First-principles data

Formula	Symmetry	System	expt.	Method	Average volume per atom [Å^3/atom]
Ag5Zn8	I-43m	-3% uniaxial strain along [111]	unstrained Ag5Zn8 (I-43m): volume 15.62 Å³/atom (diffraction)	DFT-PBEsol	15
Tl2ClI	Amm2	-4.5% uniaxial strain along [100]	-	DFT-PBEsol	34
alpha-quartz SiO2	P3221	-1.5% biaxial strain in the (11-20) plane	unstrained SiO2 (P3121): volume 12.58 Å³/atom (diffraction)	PBE+D3(BJ)	12
ZrPtGe2	Pmn21	-	-	PET-OMAD-S (machine-learned potential)	17
Ti2MoGeSi5	Cm	-	-	DFT-PBEsol	14
TiPtCuAl3	Amm2	1.5 GPa	-	PET-MAD-S 1.6 (machine-learned potential)	14
WMo	Cmmm	-2.4% biaxial strain in the (001) plane	-	RPBE	16
TiCoAl2	P4/mmm	-	-	MACE-MPA-0 (machine-learned potential)	14